Calculated properties

formula, space group, system, functional, remark, result, lab value
monoclinic PdNi3GeSi3, Pm, +2% equibiaxial strain in (100), r²SCAN, -, DOS near EF (about ±0.2 eV) 0.293 states/eV per atom; strain energy per atom 8.471 meV atom⁻¹; mean biaxial stress (tension positive) 4.933 GPa, -
trigonal RuCoNiSi6, P3m1, -, SevenNet-l3i5 (machine-learned potential), -, VRH shear modulus G 21.91 GPa; isotropic Young's modulus in the Voigt–Reuss–Hill (VRH) scheme 62.96 GPa; single-crystal elastic constant C11 186.9 GPa; single-crystal elastic constant C12 140.2 GPa; single-crystal elastic constant C13 158.6 GPa; single-crystal elastic constant C33 225.0 GPa, -
Li2NbSbO6, R3, -, r²SCAN, doubtful: it includes the strain energy of another functional's geometry, enthalpy of formation -2.2 eV per atom, -
rhombohedral In2Ga3N5, R3m, -, GFN1-xTB (tight binding), -, average volume per atom 14 Å³ per atom, -
tetragonal Mg3SSe2, I-4m2, -, r²SCAN, -, min. optical phonon freq. at Γ (imag. as negative) 78.63 cm⁻¹, -
cubic zinc monosulfide, -, -, PBEsol, -, enthalpy of formation -0.8 eV per atom, "formation enthalpy = -205.98 kJ/mol (sphalerite, 298.15 K)"
VO2, I41/amd, at 3 GPa, PBEsol, -, DOS near EF (about ±0.2 eV) 0.623 states/eV per atom; spin polarisation near the Fermi level 97.47 %; highest spin moment of any atom 1.057 μB, -
tetragonal Mg2GeSiN4, I-4, under an applied pressure of 10 GPa, PBE0@PBE, -, calculated Eg 5.5 eV, -
CoPtSi2, P21, -, MACE-MPA-0 (machine-learned potential), -, min. optical phonon freq. at Γ (imag. as negative) 80.14 cm⁻¹, -
monoclinic CdZn3Se4, Pm, -, PBEsol, -, mean Se-site bond distance (CN = 4) 2.490 Å, -
monoclinic InB4Sb5, Cm, -, r²SCAN, -, average volume per atom 21 Å³ per atom, -
orthorhombic CuBiO2, Immm, -2.25% equibiaxial strain in (010), PET-MAD-S 1.6 (machine-learned potential), -, average volume per atom 16 Å³ per atom, -
tetragonal Cs2AuF4, I4/mmm, +2.4% equibiaxial strain in (001), LDA, -, DOS near EF (about ±0.2 eV) 0.323 states/eV per atom, -
orthorhombic Sr2ZrTiO6, Pmm2, -, LAK, -, calculated minimum direct band gap 3.495 eV, -
TlGaSe2, I222, +3% uniaxial strain along [010], PBEsol, -, calculated Eg 0.4 eV, unstrained TlGaSe2 (C2/c): band gap = 1.93 eV
tetragonal Sn2MgO3, P4/nmm, "-2.25% (001) biaxial strain, out-of-plane dimension fixed", rev-vdW-DF2, -, average nearest-neighbor distance ⟨dNN⟩ 2.137 Å; minimum first-shell coordination distance d_min of Mg 1.931 Å; largest Mg–ligand distance in the first coordination shell 1.931 Å, -
rhombohedral Pb4SSeTe2, R3m, -, LDA, -, average volume per atom 29 Å³ per atom, -
simple cubic Bi, Pm-3m, -, rSCAN, -, average volume per atom 35 Å³ per atom, "Bi (R-3m): volume = 35.07 Å³/atom (78 K, diffraction)"
cubic Mg4Ag3Au, Im-3m, -2.25% equibiaxial strain in (001), PBEsol+SOC, -, calculated Eg 0.0 eV, -
VSnO4, Pnc2, -, PBE, without LO-TO splitting, maximum zone-center phonon frequency (no LO-TO splitting) 643 cm⁻¹, -
trigonal Mo4SSe5Te2, P3m1, -0.8% equibiaxial strain in (0001), PBE+D3(BJ), -, calculated minimum direct band gap 1.122 eV, -
h-BN, P63/mmc, +3.6% uniaxial strain along [1-100], rev-vdW-DF2, -, calculated minimum direct band gap 3.365 eV, "BN (hexagonal (h-BN), P63/mmc): smallest direct gap = 6.45 eV (film, doped, 300 K, photocurrent excitation spectroscopy)"
monoclinic Al2GeSiO7, Cm, -, optB88-vdW, doubtful: it includes the strain energy of another functional's geometry, enthalpy of formation -2.8 eV per atom, -
orthorhombic Pd2GeSi, Pmc2_1, +1.5% equibiaxial strain in (001), PET-OMAD-S (machine-learned potential), -, strain energy per atom 3.693 meV atom⁻¹; mean biaxial stress (tension positive) 2.543 GPa, -
hexagonal HfZrN2, P-6m2, -, LDA, -, enthalpy of formation -2.2 eV per atom, -
orthorhombic SnSi2O6, C222, -, GLLB-SC, -, calculated minimum direct band gap 6.468 eV, -
Ti3SiO8, C2, -, PBEsol, -, mass density 1.881 g/cm3; average nearest-neighbor distance ⟨dNN⟩ 1.726 Å; lattice parameter a 8.075 Å; lattice parameter b 8.088 Å; lattice parameter c 8.101 Å; conventional-cell β 90.05 degrees, -
spinel cadmium selenochromite, -, -, LDA, -, highest spin moment of any atom 3.252 μB, -
B4 magnesium monoxide, -, under an applied pressure of 4.5 GPa, GW (G₀W₀@PBE), -, calculated minimum direct band gap 5.886 eV, "MgO (rock-salt, Fm-3m) at ambient pressure: band gap = 7.8 eV (approximate)"
orthorhombic Al2PAs, Pmn2_1, -, PBEsol, doubtful, average electron effective mass 0.31 mₑ, -
orthorhombic Ti2TaWAl8, Imm2, -, PBEsol, -, lattice parameter a 3.884 Å; lattice parameter b 7.878 Å; lattice parameter c 12.11 Å; mass density 6.063 g/cm3; average nearest-neighbor distance ⟨dNN⟩ 2.678 Å; minimum first-shell coordination distance d_min of Ta 2.714 Å, -
cubic Sc4CN3, Pm-3m, -, PBEsol, -, enthalpy of formation -1.6 eV per atom, -